Simulation summary

ordered HfSn0.5Si0.5O4 (I-4m2), neutral Hf on the Sn site (HfSn), 48-atom cell / revTPSS / calculated widest gap near the Fermi level: 3.832 eV / calculated gap between filled and empty levels: 3.832 eV
B2 MgAu, neutral vacancy on the Mg sublattice (VMg), 32-atom cell, Mg-rich / PET-MAD-S 1.6 (machine-learned potential) / formation energy: 1.75 eV
ordered Al0.25In0.75P (P-43m), neutral Li interstitial defect (Li_{i}), 32-atom cell, from the pure elements / r2SCAN / formation energy: 0.54 eV
InAlN2 (Pna21), (100) surface, 8.6 Å film / LAK (remark: doubtful: it includes the strain energy of another functional's geometry) / surface energy: 1.80 J/m2
NiCuAl2(110) slab (P4/mmm), 4.1 Å film / r2SCAN / density of states within about 0.2 eV of the Fermi level: 0.353 states/eV per atom
ordered W0.5Mo0.5O3 (Pmn21), sheet, 1 layer / r²SCAN+rVV10 (remark: doubtful) / ionization potential: 8.53 eV
CaLaAlO4 (I4mm) / r2SCAN / lattice constant a: 3.703 Å / lattice constant c: 12.33 Å
ZrGeO4 (I-4m2), (100) surface, 3.9 Å film / PBE / ionization potential: 7.73 eV
zinc-blende Si0.5Sn0.5, Sb incorporated on the Sn sublattice (SbSn), 1 in 16 / PBEsol / lattice constant a: 6.010 Å / mean distance from the doped site to its 4 nearest neighbours: 2.633 Å / change in volume per atom: 0.671 %
ordered CuI0.25Cl0.75 (R3m), under -1% of biaxial strain in the (111) plane (on the ordered crystal's own axes) / PBEsol / lattice constant a: 7.671 Å / lattice constant c: 9.526 Å
TiTa2Nb2N5 (C2/m) / r²SCAN+SOC (remark: doubtful: it includes the strain energy of another functional's geometry) / formation energy: -1.28 eV/atom
ordered ZnSn0.5Ge0.5O3 (R3), neutral vacancy on the Ge sublattice (VGe), 40-atom cell / LDA / mean outward shift of the defect site's first shell of neighbours: 0.223 Å / largest shift of a host atom: 0.289 Å
YSc7N8 (R-3m), O incorporated on the N sublattice (ON) (site 4 of 4), 12.5% O / LDA / calculated gap between filled and empty levels: 0.000 eV
YGaAl2O6 (R3) / PBEsol / electron effective mass: 0.38 m_e
BiSbSTe2 (R3m), sheet, 2 layers / PET-OMat-S+D3(BJ) (machine-learned potential) / cleavage energy: 0.42 J/m2
ordered SrZr0.5Ti0.5O3 (I4/m), N incorporated on the O sublattice (NO) (6-fold site), 1 in 24 / PBEsol / substitution energy: 5.46 eV
D019 Ti3In(0001) slab, 9.5 Å film / PET-OMAD-S (machine-learned potential) / surface energy: 1.70 J/m2
Li2AgBr3 (C2/m) / PBE+D3 / formation energy: -1.33 eV/atom
ordered Mg0.5Zn0.5Ni2O4 (I-4) / rSCAN (remark: doubtful: the cell and its end members may not have kept one structure) / energy of mixing from MgNi2O4 and ZnNi2O4 in the I41/a structure: -5.707 meV/atom
CuScAsCl (R3m), sheet, 1 layer / PBE+D3(BJ) / cleavage energy: 0.39 J/m2
hexagonal ZnSe(10-10) slab, 6.9 Å film / PBEsol / surface energy: 0.36 J/m2 [observed: ZnSe (F-43m): surface energy 0.6 J/m² ((110) face, fracture energy, fracture experiments)]
CsGdCdTe3 (Cmcm), neutral Te interstitial (Te_{i}), 36-atom cell, from the pure elements / MACE-MPA-0 (machine-learned potential) / formation energy: 1.13 eV
CoAgCu2 (Pmm2), neutral Co-on-Cu antisite (site 1 of 2), 32-atom cell, from the pure elements / PBEsol / formation energy: 0.27 eV
CdZn2O3 (P3m1), N substituting for O (next to 4 Zn), 16.7% N / PBE (remark: doubtful) / net spin moment of the cell: 0.250 μB / largest spin moment on one atom: 0.126 μB
WMoS2Te2 (P-6m2), neutral H interstitial, 24-atom cell, from the pure elements / MACE-MPA-0 (machine-learned potential) (remark: doubtful: it includes the strain energy of another functional's geometry) / formation energy: 0.30 eV
orthorhombic SnSe (Pnma), sheet, 2 layers / rev-vdW-DF2 / electron affinity: 3.72 eV [observed: SnSe (orthorhombic (GeS-type, Pnma)): electron affinity 4.03 eV ((100) face, photoemission plus optical absorption)]
CoNiCu (P3m1) / PET-OMat-S (machine-learned potential) (remark: without LO-TO splitting) / highest zone-center phonon: 267 cm-1
HfS2 (I-42d), (110) surface, 7.8 Å film / PBE (remark: doubtful: the cells may differ in a second way, such as a distortion that only some of them made, so their differences needn't come from the stated change) / calculated band gap: 1.84 eV [observed: HfS2 (P-3m1): band gap 2.06 eV (an indirect gap, at 20 K, by optical transmittance and thermoreflectance, on a single crystal)]
AlCu (P-1), neutral vacancy on the Al sublattice (VAl) (next to 6 Al and 6 Cu), 30-atom cell / PBE / mean outward shift of the defect site's first shell of neighbours: -0.057 Å / largest shift of a host atom: 0.154 Å
Ni2Cu3(100) slab (C2/m), 7.2 Å film / LDA (remark: doubtful) / density of states within about 0.2 eV of the Fermi level: 1.017 states/eV per atom
TaSiC2 (P63mc), P incorporated on the C sublattice (PC) (next to 4 Ta), 1 in 24 / r2SCAN (remark: doubtful: it includes the strain energy of another functional's geometry) / substitution energy: 0.87 eV
KNa2AsO4 (I-42m), Sn incorporated on the As sublattice (SnAs), 1 in 4 / r2SCAN / substitution energy: 3.71 eV